DFT results

Co₂BiO₆ (space group P-31m, trigonal)
functional: r2SCAN
average DOS within approximately ±0.2 eV of the Fermi level: 0.537 states/eV per atom
spin polarization ratio near the Fermi energy: -73.25 %
highest spin magnetic moment among all atomic sites: 0.442 μ_B

ordered Zr₀.₅Ti₀.₅Se₂ (space group P2/m, monoclinic), uniaxial strain ∥ [010]: -2%
functional: vdW-DF3-opt2
mean atomic volume: 23 A^3/atom
measured: unstrained Zr0.5Ti0.5Se2 (P2/m): volume = 23.13 Å³/atom (diffraction)

TiOsFeAl (space group F-43m, cubic)
functional: RPA@PBEsol
remark: doubtful: it includes the strain energy of another functional's geometry
enthalpy of formation: -0.5 eV/atom

LiZnCdGaSe4 (space group I-4), +0.75% biaxial strain in the (110) plane
functional: B1WC
calculated electronic band gap: 2.4 eV

SO2 (space group Aea2)
functional: LDA
mean atomic volume: 14 A^3/atom
measured: volume = 18.45 Å³/atom (143 K, diffraction)

C₂₀H₂₈I₂O₄ (space group P2₁/c, monoclinic)
functional: PBEsol+D3(BJ)
remark: doubtful: it includes the strain energy of another functional's geometry
enthalpy of formation: -0.2 eV/atom

LaPdCuCd (space group R3m)
functional: r2SCAN
mean atomic volume: 22 A^3/atom

BaPd2Al5 (space group Immm)
functional: WC
average DOS within approximately ±0.2 eV of the Fermi level: 0.333 states/eV per atom